CaMgS2 (space group Cmcm, orthorhombic) by PET-OMat-S (machine-learned potential) (remark: doubtful: the cell is unstable against strain in DFT) → bulk modulus B 53 GPa
Al6P5As (space group P-4m2), +1.6% uniaxial strain along [001] by WC → average volume per atom 21.0 Å^3/atom
Fe2NiPt5 (space group I4/mmm, tetragonal), biaxially strained by -3.6% in the (001) plane, cell otherwise fixed by EAM (force field) → lowest q = 0 optical phonon frequency ν_opt (minus sign if imaginary) 53.70 cm-1
MoAs2 (space group C2/m) by GGA-PBEsol → average volume per atom 16.6 Å^3/atom; vs experiment: MoAs2 (C2): volume 16.77 Å³/atom (diffraction)
AlHf2Zr (space group P4/mmm, tetragonal) by r²SCAN → average volume per atom 20.4 Å^3/atom
GaMgPdRh (space group F-43m, cubic) by PET-OMAD-S (machine-learned potential) (remark: without LO-TO splitting) → ω_max(Γ) 309 cm-1
Ge2WZr (space group P-6m2, hexagonal), keeping the WTiGe2 lattice by r²SCAN (remark: doubtful) → near-Fermi-level density of states (DOS, window half-width ≈ 0.2 eV) 0.492 states/eV per atom
Cd2PbSeSnTe3 (space group Pm, monoclinic) by GGA-PBEsol → average volume per atom 33.0 Å^3/atom
TlSe-type InTe2Tl by PET-OMat-S (machine-learned potential) → average volume per atom 34.9 Å^3/atom; vs experiment: volume 32.38 Å³/atom (diffraction)
F3Sb (space group Ama2, orthorhombic), 1.5 GPa by rVV10 (remark: doubtful: it relaxed to a cell whose proportions differ from the given one's by over 8%) → lowest q = 0 optical phonon frequency ν_opt (minus sign if imaginary) 60.42 cm-1
CaMg3 (space group P63/mmc, hexagonal) by HSE → near-Fermi-level density of states (DOS, window half-width ≈ 0.2 eV) 0.458 states/eV per atom
CuGaHgTe3 (space group Cm, monoclinic) by vdW-DF-cx → E_f -0.14 eV/atom
Ba3SeTe2 (space group P-3m1, trigonal) by r²SCAN → average volume per atom 41.5 Å^3/atom
Mg2SiO4 (space group Fd-3m) by DFT-LDA (remark: doubtful: it includes the strain energy of another functional's geometry) → E_f -3.14 eV/atom; vs experiment: formation enthalpy -2127 kJ/mol, or -3.1492 eV/atom (ringwoodite, 298 K)
AuGaTe2 (space group P1), +1% biaxial strain in the (001) plane by r2SCAN+D3(BJ) → cell parameter a 4.382 Å, lattice parameter b 7.574 Å, unit-cell parameter c 8.136 Å, mass density 7.266 g cm⁻³, mean nearest-neighbour distance 2.578 Å, shortest Au–neighbor distance in the first coordination shell 2.509 Å
GaHf4Si (space group I422, tetragonal) by r²SCAN → resistivity ρ at 300 K 27.3 μΩ cm